Simulation summary

At the HSEsol level, Lu<sub>2</sub>Y<sub>2</sub>La<sub>2</sub>O<sub>9</sub> (#156) (+2.4% strain along [0001], no Poisson relaxation) shows a calculated direct band gap of 5.243 eV.

According to GGA-PBEsol, CuIn (R-3m) (remark: doubtful: it includes the strain energy of another functional's geometry) has an E<sub>f</sub> of 0.2 eV per atom.

At the GGA-PBEsol level, ordered PbZr<sub>0.5</sub>Ti<sub>0.5</sub>S<sub>3</sub> (#38) shows an electron band mass of 0.45 m₀.

At the PBE+U level, MnSr<sub>2</sub>BaF<sub>10</sub> (#63) shows an atomic volume of 15 Å3/atom.

At the LDA level, Na2MgCd (P63/mmc) (+3% uniaxial strain along [1-100]) shows a mean lateral strain ε<sub>lat</sub> of -1.069 %.

According to GGA-PBEsol, ordered Ta<sub>0.5</sub>Nb<sub>0.5</sub>MnRu<sub>2</sub> (#166) has a density of states within about 0.2 eV of the Fermi energy of 0.754 states/eV per atom, a spin polarization near the Fermi level of 71.01 % and a maximum spin magnetic moment on a single atom of 3.467 μ_B.

At the PBE+D3(BJ) level, Sn<sub>3</sub>TiS<sub>4</sub>Se<sub>4</sub> (#156) shows a cell parameter a of 3.680 Å, a lattice parameter c of 23.61 Å, a density ρ of 5.087 g cm⁻³, an average nearest-neighbor distance of 2.599 Å, a minimum distance from Sn to its nearest neighbors of 2.582 Å and a distance from Sn to its farthest first-shell neighbor of 2.687 Å.

At the MACE-MPA-0 (machine-learned potential) level, trirutile Ta<sub>2</sub>ZnO<sub>6</sub> shows a bulk elastic modulus of 182 GPa.

According to LDA, ordered LaGa<sub>0.5</sub>Al<sub>0.5</sub>O<sub>3</sub> (#148) has an atomic volume of 11 Å3/atom.

At the MS2 level, a sheet of Sb<sub>2</sub>Se<sub>3</sub> shows a valence band maximum below the vacuum level of 5.6 eV.

At the GGA-PBE level, tetragonal HfO<sub>2</sub> (remark: without LO-TO splitting) shows a highest Γ-point phonon frequency of 659 cm⁻¹. In experiments on HfO2 (monoclinic, P21/c), the highest zone-centre phonon is 774 cm⁻¹ (highest Raman-active mode, Raman spectroscopy).

At the PBEsol+D3 level, Ga<sub>3</sub>Cd<sub>5</sub> (#47) (+3% (010) biaxial strain) shows a density of states within about 0.2 eV of the Fermi energy of 0.350 states/eV per atom.

At the CHGNet 0.3.0 (machine-learned potential) level, InGaZnO4 (R3m) shows an atomic volume of 12 Å3/atom.

At the HSE06 level, a sheet of ordered HfSSe<sub>0.5</sub>Te<sub>0.5</sub> (remark: doubtful: the step to a band edge, which was taken from another method's bands, may not hold here) shows a calculated VBM–CBM gap of 0.7 eV.

At the GGA-PBE level, Cu<sub>2</sub>AgCo (#10) shows a total magnetic moment per atom of 0.4 μB/atom.

At the PET-OMat-S (machine-learned potential) level, Al<sub>2</sub>Ni<sub>3</sub>Ti<sub>3</sub> (#6) shows an atomic volume of 14 Å3/atom.

According to r²SCAN+D3(BJ), Al6Se5S (Cm) (remark: doubtful) has an electron band mass of 0.47 m₀.

At the PBE+D2 level, AlCuCo (#156) shows a total magnetic moment per atom of 0.4 μB/atom.

According to GGA-PBE, Ni<sub>6</sub>SrBa<sub>2</sub>P<sub>6</sub> (#71) has a calculated k-mesh bandgap (can be wider than the actual bandgap, values under 0.1 eV given as 0) of 0.00 eV.

According to GGA-PBE, InGaO3 (R3c) has an atomic volume of 11 Å3/atom. In experiments on InGaO3 (P63/mmc), the volume is 11.42 Å³/atom (diffraction).

At the GGA-PBE level, CoNi2Si (Fm-3m) shows a density of states within about 0.2 eV of the Fermi energy of 1.231 states/eV per atom, an average Fermi velocity of 2.201 10⁵ m/s, a spin polarization near the Fermi level of -53.56 % and a maximum spin magnetic moment on a single atom of 1.119 μ_B.

According to GGA-PBEsol, AgCo (#187) ([1-100] axis strained uniaxially by -2.4%) has a cell parameter a of 2.631 Å, a lattice parameter c of 4.485 Å, a density ρ of 10.12 g cm⁻³, an average nearest-neighbor distance of 2.631 Å, a minimum distance from Ag to its nearest neighbors of 2.631 Å and a distance from Ag to its farthest first-shell neighbor of 2.730 Å.

According to MACE-MPA-0 (machine-learned potential), AgLaOSe (#156) (remark: doubtful) has an elastic stiffness coefficient c<sub>11</sub> of 93.62 GPa, an elastic stiffness coefficient c<sub>12</sub> of 127.4 GPa, an elastic stiffness coefficient c<sub>13</sub> of 17.07 GPa, an elastic stiffness coefficient c<sub>33</sub> of 111.0 GPa and an elastic stiffness coefficient c<sub>44</sub> of 6.61 GPa.

At the GLLB-SC level, ordered Ge<sub>0.3125</sub>Si<sub>0.6875</sub> (#6) shows an orientationally averaged effective hole mass (harmonic average) of 0.182 m₀.

At the GGA-PBE level, cubic BaCl<sub>2</sub> (#225) ([001] axis strained uniaxially by -0.75%) shows a density ρ of 3.465 g cm⁻³, an average nearest-neighbor distance of 3.188 Å, a minimum distance from Cl to its nearest neighbors of 3.188 Å, a distance from Cl to its farthest first-shell neighbor of 3.188 Å and a mean lateral strain ε<sub>lat</sub> of 0.198 %. Experiment gives unstrained BaCl2 (orthorhombic, Pnma) a density of 3.86 g/cm³ (298 K).

According to GGA-PBEsol, ordered Ga<sub>0.125</sub>Al<sub>0.875</sub>N (#8) (under an applied pressure of 2.5 GPa) has a cell parameter a of 11.34 Å, a cell parameter along the b axis of 3.110 Å, a lattice parameter c of 10.77 Å, a density ρ of 3.682 g cm⁻³, an average nearest-neighbor distance of 1.886 Å and a minimum distance from Al to its nearest neighbors of 1.876 Å.

At the r²SCAN+D3(BJ) level, demicheleite-(Br) (BiSBr) (Pnma) shows an atomic volume of 27 Å3/atom. Experimentally, it has a volume of 26.00 Å³/atom (diffraction).

At the GGA-PBEsol level, ZnTe (#186) (-2% (0001) biaxial strain) shows a cell parameter a of 4.205 Å, a lattice parameter c of 21.32 Å, a density ρ of 5.887 g cm⁻³, an average nearest-neighbor distance of 2.601 Å, a minimum distance from Zn to its nearest neighbors of 2.600 Å and a distance from Zn to its farthest first-shell neighbor of 2.628 Å. Measurements on unstrained ZnTe (F-43m) find a density of 5.636 g/cm³ (300 K).

At the GGA-PBEsol level, SiC<sub>3</sub>O<sub>8</sub> (#5) (remark: without LO-TO splitting) shows a highest Γ-point phonon frequency of 1231 cm⁻¹.

At the RPBE level, SnZnO<sub>2</sub> (#99) (remark: doubtful: it includes the strain energy of another functional's geometry) shows an E<sub>f</sub> of -1.1 eV per atom.

According to GGA-PBE, ordered Zn<sub>0.5</sub>Cd<sub>0.5</sub>Sn<sub>2</sub>O<sub>3</sub> (#8) (-0.75% (010) biaxial strain) has an atomic volume of 18 Å3/atom.

At the PBEsol+U level, CuLiS (#216) shows an orientationally averaged effective hole mass (harmonic average) of 0.427 m₀, a polycrystalline shear modulus in the Voigt-Reuss-Hill approximation of 44.10 GPa, an aggregate Young's modulus Y (VRH) of 110.0 GPa, an elastic stiffness coefficient c<sub>11</sub> of 120.6 GPa and an elastic stiffness coefficient c<sub>12</sub> of 48.25 GPa.